LDA run on rock-salt NaBr (Fm-3m), neutral O interstitial, 32-atom cell, Na-rich (remark: doubtful: it includes the strain energy of another functional's geometry) finished: defect formation energy = 0.34 eV
MACE-MPA-0 (machine-learned potential) run on SrCaMg2O8 (P-1) finished: transverse acoustic velocity v_T in polycrystalline form = 3.325 km s⁻¹, elastic Debye temperature θ_D = 485.3 K
LDA run on LaNi2Ge2 (I4/mmm), neutral Ni-site vacancy (V_Ni), 25-atom supercell (remark: doubtful: the average over energy may be far from the value at the Fermi level itself, and can even change the other way) finished: electronic DOS in a window of about ±0.4 eV centered on the Fermi energy = 0.731 states/eV per atom
PBE run on LiTiO2(100) (I41/amd), 4.1-Å-thick slab finished: E_surf = 0.82 J m⁻²
PBEsol run on LiAlSn2O6 (R3), neutral Li vacancy, 40-atom cell finished: net spin magnetic moment per cell = 1 μ_B, highest spin moment of any atom = 0.149 μ_B
PBEsol run on CsCl-type TiZn(110), 10.9-Å-thick slab finished: work function = 4.32 eV
PBE run on Ta2NbN3 (Amm2), O at the N position (O_N) (next to 4 Nb and 2 Ta), 1/15 substitution (remark: doubtful: it includes the strain energy of another functional's geometry) finished: substitution energy = -0.62 eV
PBEsol run on MgZn3O4 (P3m1) finished: computed direct gap E_g,dir = 1.143 eV [experimental value: Mg0.25Zn0.75O (alloy, wurtzite, P63mc): band gap = 3.8 eV (film, 300 K, optical absorption)]
PBE run on NaCd3 (Fm-3m), neutral Cd-site vacancy (V_Cd) (next to 8 Cd), 32-atom supercell finished: mean radial shift ⟨Δr⟩ of the defect's first neighbours (negative if inward) = -0.156 angstrom, largest host-atom relaxation distance = 0.156 angstrom
PBEsol run on InGaAl2Se6 (R3) finished: arithmetic mean of the Voigt and Reuss shear moduli = 30.27 GPa, Young's modulus E in the Hill approximation = 79.95 GPa, highest Γ-point phonon frequency of the simulation cell = 295.9 cm^-1, enthalpy of mixing ΔH_mix from the R3c end members InAlSe3 and GaAlSe3 = 3.123 meV atom⁻¹
MACE-MPA-0 (machine-learned potential) run on WTiSi2 (Imm2) finished: formation energy per atom = -0.26 eV atom⁻¹
PBE run on tetragonal GeO2(100), 4.5-Å-thick slab finished: E_surf = 0.78 J m⁻²
PBEsol run on ZrPtSi2(100) (Pmn21), 4.1-Å-thick slab finished: work function = 4.50 eV
PBEsol run on SnSiO4 (Cmmm), F at the O position (F_O) (next to 1 Si), doped with 6.25% fluorine and biaxially strained by +0.8% in the (001) plane (tetragonal {001}) finished: unit-cell parameter a = 6.329 angstrom, unit cell dimension b = 6.487 angstrom, length of lattice vector c = 2.977 angstrom, mean shortest interatomic distance from the doping site = 1.751 angstrom, relative change in mean atomic volume = 1.254 %
RPBE run on cooperite (PtS), (101)-oriented surface, 12.2-Å-thick slab finished: CBM depth below vacuum = 4.82 eV
r2SCAN+D3(BJ) run on ZnSiCS (R3m), two-dimensional structure, 3-layer (remark: doubtful) finished: work function = 3.74 eV